With GGA-PBEsol, we obtain for substitutional Al on the Si site (site 2 of 5) in Si₅C₃Ge₂ in Cm, No. 8 (1 of 15 replaced) a lattice constant a of 5.700 Å, a lattice constant b of 3.290 Å, a lattice constant c of 14.84 Å, a mean distance from the doped site to its 3 nearest neighbours of 2.066 Å and a change in volume per atom of 1.374 %.
With GGA-PBEsol, we obtain for Hg₂SeTe in R3m, No. 160 a lattice constant a of 4.478 Å, a lattice constant c of 21.92 Å, a density of 7.952 g/cm³, a mean distance to the nearest neighbour of 2.700 Å and a shortest distance between two atoms of 2.654 Å.
With r²SCAN, we obtain for substitutional S on the F site in InH₂F in P4/mmm, No. 123 (1 of 8 replaced) a lattice constant a of 3.745 Å, a lattice constant c of 4.260 Å, a mean distance from the doped site to its 2 nearest neighbours of 2.427 Å and a change in volume per atom of -1.060 %.
Calculations on InAl₆GeP₆As₂ in P1, No. 1 (two solute atoms far from each other) with GGA-PBE yield a lattice constant a of 7.966 Å, a lattice constant b of 8.009 Å, a lattice constant c of 11.87 Å and a shortest distance between the two Ge atoms of 6.771 Å.
Calculations on Ge₃SiO₈ in P2/m, No. 10 with GGA-PBE yield a lattice constant a of 4.419 Å, a lattice constant b of 2.852 Å, a lattice constant c of 8.863 Å, a density of 5.560 g/cm³, a mean distance to the nearest neighbour of 1.854 Å and a β of the conventional cell of 90.40 °.
With GGA-PBE, we obtain for Nb₂Sc₂BC in Cm, No. 8 a lattice constant a of 11.20 Å, a lattice constant b of 6.513 Å, a lattice constant c of 6.490 Å and a β of the conventional cell of 124.5 °.
Calculations on substitutional Co on the Os site in B2 OsZr (doped with 25% cobalt) with GGA-PBE yield a lattice constant a of 3.268 Å, a mean distance from the doped site to its 8 nearest neighbours of 2.831 Å and a change in volume per atom of -1.228 %.
With PBE+D3(BJ), we obtain for SnSSe in P2₁/m, No. 11 a lattice constant a of 5.926 Å, a lattice constant b of 3.758 Å and a lattice constant c of 6.493 Å.
With GGA-PBEsol, we obtain for substitutional Zn on the Hg site in BiHgCa in F4̄3m, No. 216 (1 of 8 replaced) a lattice constant a of 7.116 Å, a mean distance from the doped site to its 8 nearest neighbours of 2.985 Å and a change in volume per atom of -1.261 %.
Calculations on an atomically thin sheet of Hf₂S₂TeSe with GGA-PBEsol yield a lattice constant a of 3.683 Å, a mean distance to the nearest neighbour of 2.597 Å, a height between the outermost atoms of 3.285 Å, a mean distance from Te to its 3 nearest neighbours of 2.881 Å and a mean distance from Se to its 3 nearest neighbours of 2.655 Å.
Calculations on PdPtGeSi in Pmn2₁, No. 31 with GGA-PBEsol yield a lattice constant a of 3.570 Å, a lattice constant b of 5.696 Å, a lattice constant c of 6.063 Å, a density of 10.84 g/cm³, a mean distance to the nearest neighbour of 2.451 Å and a shortest distance between two atoms of 2.421 Å.
Calculations on substitutional P on the S site (site 3 of 4) in Mo₃NbS₈ in Pmm2, No. 25 (doped with 3.12% phosphorus) with r²SCAN+D3(BJ) yield a lattice constant a of 3.221 Å, a lattice constant b of 12.11 Å, a lattice constant c of 5.580 Å, a mean distance from the doped site to its 3 nearest neighbours of 2.418 Å and a change in volume per atom of -0.227 %.
With GGA-PBEsol, we obtain for Ga substituting for Al in RuAl in P4/mmm (under +3% of biaxial strain in the (001) plane, 6.25% Ga) a lattice constant a of 3.065 Å, a lattice constant c of 2.899 Å, a mean distance from the doped site to its 14 nearest neighbours of 2.784 Å and a change in volume per atom of -0.079 %.
With GGA-PBEsol, we obtain for substitutional C on the N site (next to 1 Ge and 2 Si) in GeSi₅N₈ in I4̄, No. 82 (doped with 12.5% carbon) a lattice constant a of 6.551 Å, a lattice constant c of 6.593 Å, a mean distance from the doped site to its 3 nearest neighbours of 1.832 Å and a change in volume per atom of 2.196 %.
With GGA-PBE, we obtain for titanium (Ti) in Fm3̄m, No. 225 a lattice constant a of 4.104 Å. Measurements on Ti (fcc, Fm-3m) find a = 4.116 Å (film, nanostructure, nanocrystalline, ECR plasma sputtered on NaCl, X-ray and electron diffraction).
Calculations on TiTa2NbC4 in P-1 with r²SCAN yield a lattice constant a of 3.142 Å, a lattice constant b of 5.439 Å, a lattice constant c of 5.440 Å, a density of 10.44 g/cm³, a mean distance to the nearest neighbour of 2.202 Å and a mean distance from Ti to its 6 nearest neighbours of 2.209 Å.
Calculations on Ge₄SSe₃ in Pmc2₁, No. 26 with rev-vdW-DF2 yield a lattice constant a of 3.840 Å, a lattice constant b of 8.723 Å, a lattice constant c of 10.91 Å, a density of 5.085 g/cm³, a mean distance to the nearest neighbour of 2.542 Å and a mean spacing of the layers of 5.455 Å.
Calculations on substitutional Se on the S site in BiAgS in Pnma, No. 62 (1 of 8 replaced) with GGA-PBE yield a lattice constant a of 12.53 Å, a lattice constant b of 4.413 Å, a lattice constant c of 6.420 Å, a mean distance from the doped site to its 4 nearest neighbours of 2.671 Å and a change in volume per atom of 1.083 %.
Calculations on an atomically thin sheet of gallium monoselenide (GaSe) with GGA-PBE yield a lattice constant a of 3.822 Å, a lattice constant b of 6.612 Å, a mean distance to the nearest neighbour of 2.488 Å, a height between the outermost atoms of 4.837 Å and a mean distance from Se to its 3 nearest neighbours of 2.501 Å.
Calculations on Al₃GaIn₂N₆ in Cm, No. 8 with GGA-PBEsol yield a lattice constant a of 12.05 Å, a lattice constant b of 3.244 Å and a lattice constant c of 7.699 Å.
Calculations on SiGe in Pm, No. 6 with GGA-PBE yield a lattice constant a of 6.866 Å, a lattice constant b of 3.972 Å and a lattice constant c of 6.866 Å.
With PBE+D3(BJ), we obtain for P substituting for Te (next to 3 Sb) in BiSb3S3Te3 in R3m (8.33% P) a lattice constant a of 4.077 Å, a lattice constant c of 56.94 Å, a mean distance from the doped site to its 3 nearest neighbours of 2.638 Å and a change in volume per atom of -1.773 %.
Calculations on an atomically thin sheet of BiSbSeTe₂ with GGA-PBE yield a lattice constant a of 4.290 Å, a lattice constant b of 7.441 Å, a mean distance to the nearest neighbour of 2.980 Å, a height between the outermost atoms of 7.397 Å and a mean distance from Se to its 3 nearest neighbours of 2.872 Å.
With GGA-PBE, we obtain for Cd₅SSe₄ in R3m, No. 160 a lattice constant a of 4.346 Å and a lattice constant c of 53.27 Å.
Calculations on Li4GeSiS6 in Cm with GGA-PBE yield a lattice constant a of 6.837 Å, a lattice constant b of 11.77 Å, a lattice constant c of 6.114 Å, a density of 2.165 g/cm³, a mean distance to the nearest neighbour of 2.251 Å and a β of the conventional cell of 90.34 °.
Calculations on substitutional vanadium on the Ru site (site 2 of 2) in IrRu₃O₈ in Cmmm, No. 65 (1 of 6 replaced) with GGA-PBE yield a lattice constant a of 6.421 Å, a lattice constant b of 6.409 Å, a lattice constant c of 6.211 Å, a mean distance from the doped site to its 6 nearest neighbours of 1.927 Å and a change in volume per atom of -0.659 %.
Calculations on an atomically thin sheet of Mo₂S₃Te with r²SCAN yield a lattice constant a of 3.274 Å, a lattice constant b of 11.25 Å, a mean distance to the nearest neighbour of 2.452 Å, a height between the outermost atoms of 3.991 Å and a mean distance from S to its 3 nearest neighbours of 2.409 Å.
Calculations on B substituting for C in V2CN in P4/mmm (25% B) with r²SCAN yield a lattice constant a of 2.922 Å, a lattice constant c of 4.154 Å, a mean distance from the doped site to its 6 nearest neighbours of 2.128 Å and a change in volume per atom of 1.025 %.
Calculations on substitutional Sn on the In site (site 1 of 2) in indium zinc sulfide (ZnIn₂S₄) in I4̄, No. 82 (doped with 10% tin) with r²SCAN yield a lattice constant a of 5.520 Å, a lattice constant c of 11.21 Å, a mean distance from the doped site to its 4 nearest neighbours of 2.588 Å and a change in volume per atom of 0.956 %.
Calculations on substitutional F on the O site in HgCaOS in P6₃mc, No. 186 (doped with 12.5% fluorine, biaxially strained by +1.6% in the ordered crystal's own (0001) plane) with GGA-PBEsol yield a lattice constant a of 3.895 Å, a lattice constant c of 12.16 Å, a mean distance from the doped site to its 4 nearest neighbours of 2.558 Å and a change in volume per atom of 1.274 %.
With GGA-PBEsol, we obtain for SrLi₂GeS₄ in I4̄2m, No. 121 a lattice constant a of 6.524 Å, a lattice constant c of 7.671 Å, a density of 3.075 g/cm³, a mean distance to the nearest neighbour of 2.381 Å and a mean distance from Li to its 4 nearest neighbours of 2.445 Å. When it is measured, a = 6.542, c = 7.751 Å (293 K, diffraction) and the density is 3.027 g/cm³ (tetragonal, calculated from X-ray cell).
Calculations on substitutional Bi on the Si site (site 1 of 3) in Si₄GeSn₃ in P2, No. 3 (doped with 6.25% bismuth) with r²SCAN yield a lattice constant a of 5.940 Å, a lattice constant b of 5.929 Å, a lattice constant c of 5.961 Å, a mean distance from the doped site to its 4 nearest neighbours of 2.798 Å and a change in volume per atom of 2.809 %.